1. Ag2ZnSiSSe3 [Cm], -0.8% biaxial strain in the (100) plane: HSE06 lattice constant a 7.759 Å, b-axis lattice constant 7.798 Å, c-axis length 7.224 Å, D<sub>calc</sub> 5.146 g/cm³, average nearest-neighbor distance 2.327 Å, shortest bond length from Se to its first coordination sphere 2.282 Å
2. InO<sub>2</sub>Ta [R-3m]: MACE-MPA-0 (machine-learned potential) (remark: without LO-TO splitting) highest Γ-point phonon frequency 433 cm-1
3. KNbS<sub>3</sub> [Amm2]: PBEsol (remark: without LO-TO splitting) highest Γ-point phonon frequency 415 cm-1
4. Mo<sub>2</sub>VZr<sub>2</sub> [R-3m]: r²SCAN calculated E<sub>gap</sub> 0.00 eV
5. B<sub>8</sub>CaMgNb<sub>2</sub> [Immm]: HSE06 ΔE<sub>f</sub> -0.55 eV per atom
6. AgNO<sub>3</sub> [R-3c]: HSE06 D<sub>calc</sub> 4.045 g/cm³, average nearest-neighbor distance 1.497 Å, lattice constant a 5.224 Å, c-axis length 17.70 Å, average distance from the Ag site to its 6 nearest neighbors 2.515 Å; vs lab value: a = 5.203, c = 17.045 Å (calcite type (NaNO3 structure), hexagonal cell, 437 K); AgNO3 (Pbca): density 4.352 g/cm³ (given as specific gravity)
7. BaO<sub>3</sub>Pd [C2/m]: LDA (remark: doubtful) harmonic average of the effective mass of holes over crystal directions 2.178 m_0
8. AgCN [P6mm]: r²SCAN harmonic average of the effective mass of holes over crystal directions 1.387 m_0
9. GeO<sub>4</sub>Zr [I4<sub>1</sub>/amd]: r²SCAN effective mass of electrons 0.63 m_0
10. CuMgPd<sub>2</sub> [Fm-3m]: r²SCAN softest optical mode frequency at q = 0 (negative if unstable) 144.2 cm-1
11. Hf<sub>2</sub>Pt<sub>6</sub>Sr<sub>3</sub>Ti [Cmmm]: PBEsol D(E) averaged from about 0.4 eV below to about 0.4 eV above E<sub>F</sub> 0.585 states/eV per atom, VRH shear modulus G 39.68 GPa, polycrystalline Young's modulus (Hill) 105.6 GPa, maximum zone-centre vibrational frequency of the computational cell 234.7 cm-1, ΔE<sub>mix</sub> vs. P4/mmm SrHfPt<sub>2</sub> and P4/mmm SrTiPt<sub>2</sub> 4.769 meV atom⁻¹, ν (Hill average) 0.331
12. HfMoN<sub>4</sub>Zr<sub>2</sub> [P-6m2]: r2SCAN+SOC volume per atom 11.4 Å³/atom
13. Au3NbTe4 [P-43m], -3% biaxial strain in the (110) plane: r²SCAN volume per atom 29.8 Å³/atom
14. CaMg<sub>2</sub>P<sub>2</sub> [P-3m1], -2.4% uniaxial deformation along [0001]: B3PW91 calculated E<sub>gap</sub> 2.37 eV
15. Hg<sub>4</sub>Se<sub>5</sub>Sn [I-4], in the SnCd<sub>4</sub>Se<sub>5</sub> lattice: HSE06 average nearest-neighbor distance 2.686 Å, average distance from the Hg site to its 4 nearest neighbors 2.676 Å
16. AgEuFTe [P4/nmm], in the EuAgSeF lattice: r²SCAN (remark: without LO-TO splitting) highest Γ-point phonon frequency 297 cm-1
17. Nb<sub>3</sub>Pt<sub>2</sub>Ta<sub>5</sub> [Amm2]: BEEF-vdW ΔE<sub>f</sub> -0.20 eV per atom
18. CdSSeZn [P3m1]: r²SCAN softest optical mode frequency at q = 0 (negative if unstable) 25.90 cm-1
19. Al<sub>4</sub>As<sub>2</sub>NP [P-42m]: PBEsol compression modulus 95 GPa
20. BaPPd [P6<sub>3</sub>/mmc]: PBEsol (remark: doubtful) electron-phonon resistivity at 300 K 35.9 μΩ-cm
21. In3GaAs2Sb2 [Cm]: HSE06 ΔE<sub>f</sub> -0.29 eV per atom
22. L12 MnNi3 [Pm-3m], +1.6% biaxial strain in the (001) plane: HSE06 (remark: without LO-TO splitting) highest Γ-point phonon frequency 289 cm-1
23. F<sub>4</sub>Nb [I4/mmm], +1% uniaxial deformation along [100]: HSE06 D(E) averaged from about 0.2 eV below to about 0.2 eV above E<sub>F</sub> 0.259 states/eV per atom
24. Cu<sub>2</sub>Sb [Fm-3m]: OFR2 volume per atom 17.8 Å³/atom; vs lab value: Cu2Sb (P4/nmm): volume 16.28 Å³/atom (diffraction)